{"formula": "MgCdGa2Al2O8", "sg": "Imm2, no. 44", "case": "+1% axial strain in the [100] direction", "xc": "LDA", "calculated band-gap energy [eV]": 2.7}
{"formula": "hawleyite (cadmium sulphide)", "xc": "PET-OMat-S (machine-learned potential)", "atomic volume [Å3/atom]": 26, "experiment": "volume 24.81 Å³/atom (diffraction)"}
{"formula": "wurtzite boron phosphide", "sg": "P63mc, no. 186", "case": "uniaxially strained by +3% along [11-20], zero transverse strain", "xc": "GW (G0W0 from PBE)", "calculated lowest direct bandgap [eV]": 3.209, "experiment": "BP (F-43m): smallest direct gap 4.25 eV (film, photo- and electroreflectance)"}
{"formula": "NbReSn2S8", "sg": "Pmm2, no. 25", "xc": "LDA", "DOS within ~0.4 eV of EF [states/eV per atom]": 0.366}
{"formula": "Re2N3F3", "sg": "C2, no. 5", "case": "+0.75% axial strain in the [001] direction", "xc": "PET-MAD-S 1.6 (machine-learned potential)", "strain-induced change in total energy [meV/atom]": 0.270, "uniaxial stress (tension positive) [GPa]": 0.892}
{"formula": "CoF2", "sg": "P42/mnm", "case": "+0.8% biaxial strain in the (001) plane", "xc": "HSE03", "calculated band-gap energy [eV]": 4.5}
{"formula": "ordered Ti0.5Zr0.5S2", "sg": "P3m1, no. 156", "case": "+0.75% axial strain in the [11-20] direction", "xc": "WC", "remark": "doubtful: the gap is so narrow that the bands may be inverted", "CBM effective mass [m0]": 0.97}
{"formula": "WHfSTe3", "sg": "P3m1, no. 156", "xc": "PET-OMat-S (machine-learned potential)", "remark": "doubtful: it includes the strain energy of another functional's geometry", "ΔEf [eV per atom]": -0.5}
{"formula": "MnPdCoNi5", "sg": "Pmm2", "xc": "PW91", "atomic volume [Å3/atom]": 12}
{"formula": "Ge4SiC3", "sg": "P3m1, no. 156", "case": "under 1.5 GPa", "xc": "PBE", "DOS within ~0.2 eV of EF [states/eV per atom]": 0.316}
{"formula": "ordered Mg0.125Zn0.875O", "sg": "Pm, no. 6", "case": "-0.5% axial strain in the [001] direction", "xc": "PBE", "CBM effective mass [m0]": 0.18}
{"formula": "CsYF4", "sg": "R-3m", "xc": "PBEsol", "ρ_calc [g/cc]": 4.587, "nearest-neighbor distance averaged over all atoms [angstrom]": 2.336, "length of lattice vector a [angstrom]": 4.019, "c-axis length [angstrom]": 23.12, "mean distance between the cesium site and the 6 closest atoms [angstrom]": 2.885}
{"formula": "RuIr2Ni3Si3", "sg": "Amm2, no. 38", "xc": "SevenNet-l3i5 (machine-learned potential)", "atomic volume [Å3/atom]": 12}
{"formula": "copper monoselenide", "sg": "P4/nmm, no. 129", "xc": "r2SCAN+D4", "DOS within ~0.2 eV of EF [states/eV per atom]": 0.667, "Fermi velocity averaged over the Fermi surface [10⁵ m/s]": 4.592}
{"formula": "ordered Mg0.5Zn0.5O", "sg": "P-4m2, no. 115", "case": "biaxially strained by +1.2% in the (100) plane", "xc": "RPBE", "atomic volume [Å3/atom]": 13}
{"formula": "Cd2ZnS2Se", "sg": "P3m1, no. 156", "xc": "r²SCAN", "calculated lowest direct bandgap [eV]": 1.119}